Calculations on Ag3PS4 (Pmn21) (+0.5% biaxial strain in the (100) plane) with DFT (PBEsol) (remark: doubtful) yield a static dielectric constant of 10.
With r2SCAN meta-GGA, we obtain for orthorhombic Si3Se4 (Pbam) (remark: doubtful: it relaxed to a cell whose proportions differ from the given one's by over 8%) a lowest zone-centre optic mode frequency (negative when imaginary) of 24.28 cm^-1.
With PET-OMat-S (machine-learned potential), we obtain for trigonal NbTaSi3C5 (P3m1) (under 6 GPa pressure) a volume per atom of 12 Å^3/atom.
Calculations on trigonal Ti2HfTe6 (P-31m) (-1% isotropic strain within the (0001) plane) with rVV10 yield a mean density of states in a window of roughly ±0.2 eV centred on EF of 0.500 states/eV per atom, an energy relative to the unstrained structure of 1.668 meV/atom and an average in-plane normal stress (+ tensile, − compressive) of -0.836 GPa.
With DFT (PBEsol), we obtain for Y4RuCo (I422) (on the lattice of Sc4RuCo) a mean density of states in a window of roughly ±0.2 eV centred on EF of 1.085 states/eV per atom.
Calculations on ZnY4Se7 (Cm) with DFT-LDA yield a computed electronic band gap of 0.5 eV.
With r2SCAN meta-GGA, we obtain for orthorhombic Ca3BaS4 (Cmmm) (shear strain of +1.5% between the [001] and [100] directions) an energy relative to the unstrained structure of 0.889 meV/atom and a tangential stress of 0.741 GPa.
Calculations on CsMg4SbBi2 (P4/mmm) with DFT-LDA yield a lowest zone-centre optic mode frequency (negative when imaginary) of 44.03 cm^-1.
With r2SCAN meta-GGA, we obtain for rhombohedral HfCdO3 (R-3) (keeping the CaHfO3 lattice) a computed electronic band gap of 3.4 eV.
With PET-MAD-S 1.6 (machine-learned potential), we obtain for rhombohedral PdCaH6 (R-3m) (remark: without LO-TO splitting) a maximum zone-center phonon frequency (no LO-TO splitting) of 2097 cm^-1.
With r2SCAN meta-GGA, we obtain for tetragonal Ni2FeMn3 (P4/mmm) (+1.5% isotropic strain within the (110) plane) a volume per atom of 13 Å^3/atom.
With PBEsol on HSE06 bands+SOC, we obtain for orthorhombic SnS (Pnma) (uniaxial [001] strain of +2.4%) (remark: doubtful: it relaxed to a cell whose proportions differ from the given one's by over 8%) a μn (directional avg., T = 300 K) of 173.8 cm² V⁻¹ s⁻¹, an electron mobility μe in the loading direction at T = 300 K of 180.0 cm² V⁻¹ s⁻¹, a mean electron mobility transverse to the applied stress at 300 K of 170.7 cm² V⁻¹ s⁻¹, a hole mobility at 300 K averaged over x, y and z of 21.90 cm² V⁻¹ s⁻¹, a μh along the stress axis at 300 K of 30.81 cm² V⁻¹ s⁻¹ and a mean hole mobility transverse to the applied stress at 300 K of 17.44 cm² V⁻¹ s⁻¹. In experiments on unstrained SnS (orthorhombic, Pnma), the electron mobility is 13 cm²/(V s). In experiments on unstrained SnS (orthorhombic, distorted NaCl, Pnma), the hole mobility is 90 cm²/(V s) (300 K).
Calculations on orthorhombic ZnSbI (Cmcm) with r²SCAN+D3(BJ) yield an electron band mass of 0.19 mₑ.
With DD-r²SCANH+SOC, we obtain for orthorhombic TaAgCs2Se4 (Fddd) a computed electronic band gap of 3.6 eV.
With HSE06+D3, we obtain for orthorhombic CBrN (Pmmn) (under 6 GPa pressure) a longest N–X distance (X = first-shell neighbor) of 1.155 Å and a relative volume change of -29.63 %.
With PET-OMAD-S (machine-learned potential), we obtain for monoclinic Sc2TeS2 (Cc) a transverse wave speed cT in a polycrystalline solid of 3.002 km s⁻¹ and a Debye temperature (elastic) of 349.8 K.
Calculations on monoclinic SnTlAlHgBr4 (Cm) with r2SCAN meta-GGA (remark: doubtful) yield an electron band mass of 0.38 mₑ.
With HSEsol, we obtain for orthorhombic NiCr4 (Fmmm) a volume per atom of 11 Å^3/atom.
Calculations on hexagonal TiMoWC3 (P-6) with BLYP yield a mean density of states in a window of roughly ±0.2 eV centred on EF of 0.715 states/eV per atom.
With r2SCAN meta-GGA, we obtain for chalcopyrite ZnSiN2 (under 1.5 GPa pressure) a computed lowest direct band-gap energy E_dir of 3.967 eV.
With DFT (PBEsol), we obtain for tetragonal Sn2NiCu5 (I4/mmm) a volume per atom of 14 Å^3/atom.
With MS-B86bl, we obtain for rhombohedral Ga2S3 (R-3) a volume per atom of 19 Å^3/atom. When Ga2S3 (Cc) is measured, the volume is 21.34 Å³/atom (294 K, diffraction).
Calculations on orthorhombic W2Ti2CN (Imm2) with r²SCAN+SOC yield a mean density of states in a window of roughly ±0.2 eV centred on EF of 0.603 states/eV per atom.
With HSE06 hybrid DFT, we obtain for cubic PtIr (Pm-3m) an E_form of 0.4 eV atom⁻¹.